Calculated properties

Within r2SCANh, inverse spinel NiFe2O4 [Imma] (remark: without LO-TO splitting) is found to have a top optical phonon of 711 cm-1. As measured, NiFe2O4 (alloy, Fd-3m) has a highest zone-centre phonon of 705 cm⁻¹ (295 K, polarized Raman).
zircon-type ScPO₄ was studied in LAK (remark: without LO-TO splitting), where its top optical phonon equals 1076 cm-1.
Within rVV10, TbMnO3 [Pnma] (remark: without LO-TO splitting) is found to have a top optical phonon of 613 cm-1. Experimentally, it has a highest zone-centre phonon of 612.2 cm⁻¹ (powder, polarized micro-Raman at room temperature).
delafossite CuInO2 [R-3m] was studied in PBE+D3 (remark: without LO-TO splitting), where its top optical phonon equals 644 cm-1. In the lab, it shows a highest zone-centre phonon of 678 cm⁻¹ (3-layer polytype, powder, Raman).
CdSiP₂ [I4̄2d] was studied in PET-OMAD, harmonic, on a structure that the potential relaxed and DFT didn't (remark: without LO-TO splitting), where its top optical phonon equals 472 cm-1.
Within RPBE, hcp Mg [P63/mmc] (remark: without LO-TO splitting) is found to have a top optical phonon of 243 cm-1. When Mg (P63/mmc) is measured, the highest zone-centre phonon is 7.23 THz (hcp, 290 K, Γ3+ mode, from force-constant fit to measured phonon data).
Within DFT (PBE), Ta₄AlC₃ MAX phase (remark: without LO-TO splitting) is found to have a top optical phonon of 704 cm-1. In the lab, Ta4AlC3 (P63/mmc) shows a highest zone-centre phonon of 685 cm⁻¹ (α, highest Raman-active mode, E1g, Raman spectroscopy).
Within BLYP, rock-salt EuS (remark: without LO-TO splitting) is found to have a top optical phonon of 170 cm-1. In the lab, EuS (Fm-3m) shows a zone-centre TO phonon of 186.5 cm⁻¹ (cubic, 2 K, IR measurement).
Cs₂AgBiBr₆ [Fm3̄m] was studied in DFT (PBEsol) (remark: without LO-TO splitting), where its top optical phonon equals 175 cm-1. When Cs2AgBiBr6 (Fm-3m) is measured, the highest zone-centre phonon is 175 cm⁻¹ (single crystal, Raman spectroscopy at 532 nm).
TlCl [Pm3̄m] was studied in r2SCAN+D4 (remark: without LO-TO splitting), where its top optical phonon equals 49 cm-1. Experiment gives TlCl (Pm-3m) a zone-centre TO phonon of 63 cm⁻¹ (infrared reflectivity oscillator fit).
Within HSEsol, B1 NaBr (remark: without LO-TO splitting) is found to have a top optical phonon of 137 cm-1. Experiment gives NaBr (Fm-3m) a highest zone-centre phonon of 135 cm⁻¹ (film, far-infrared transmission).
1T-ZrSe₂ was studied in SCAN (remark: without LO-TO splitting), where its top optical phonon equals 249 cm-1.
Within DFT (PBE), Cs2SnI6 [Fm-3m] (remark: without LO-TO splitting) is found to have a top optical phonon of 150 cm-1.
Within DFT-LDA, Ta₃N₅ [Cmcm] (remark: without LO-TO splitting) is found to have a top optical phonon of 899 cm-1. In experiments on Ta3N5 (orthorhombic Ta3N5, Cmcm), the highest zone-centre phonon is 910 cm⁻¹ (film, 300 K, Raman spectroscopy).
Within RPBE, AgGaTe₂ [I4̄2d] (remark: without LO-TO splitting) is found to have a top optical phonon of 183 cm-1.
Li2ZrF6 [P-31m] was studied in PET-OMat, harmonic, on a structure that the potential relaxed and DFT didn't (remark: without LO-TO splitting), where its top optical phonon equals 556 cm-1.